Calculated properties

| compound | symmetry | case | theory | remark | result | observed |
|---|---|---|---|---|---|---|
| SrCa4Fe2O8 | I4/mmm, No. 139 | - | PBE+U | - | ΔH_f -2.65 eV per atom | - |
| Al4SbAs3 | P-43m, No. 215 | +1.5% uniaxial strain along [001] | CHGNet 0.3.0+D3(BJ) (machine-learned potential) | - | strain energy 0.129 meV/atom; uniaxial stress (+ tensile, − compressive) 0.110 GPa | - |
| Fe2CoPd2 | I4mm, No. 107 | on the lattice of Fe2CoNi2 | DFT (PBEsol) | - | mean distance to the closest neighbouring atom 2.384 Å; mean distance d_avg of the 10 nearest atoms from the Pd site 2.476 Å | - |
| Co2NiSi6 | I4/mmm | +0.8% biaxial strain in the (110) plane | PET-OMAD-S (machine-learned potential) | - | volume 12.7 Å³ per atom | - |
| 3R-WS2 | R3m | -1% uniaxial strain along [0001] | MACE-MPA-0+D3(BJ) (machine-learned potential) | - | volume 17.5 Å³ per atom | unstrained WS2 (R3m): volume = 17.74 Å³/atom (diffraction) |
| Pt3PdGe2Si2 | Pm, No. 6 | - | r2SCAN+rVV10 | doubtful: it includes the strain energy of another functional's geometry | ΔH_f -0.57 eV per atom | - |
| Zr4TaNbMo2N8 | Fmm2, No. 42 | - | DFT (PBEsol) | - | volume 10.9 Å³ per atom | - |
| PdTeSe | P3m1 | +1% biaxial strain in the (11-20) plane | DFT (r2SCAN) | - | average DOS within approximately ±0.2 eV of the Fermi level 0.465 states/eV per atom | - |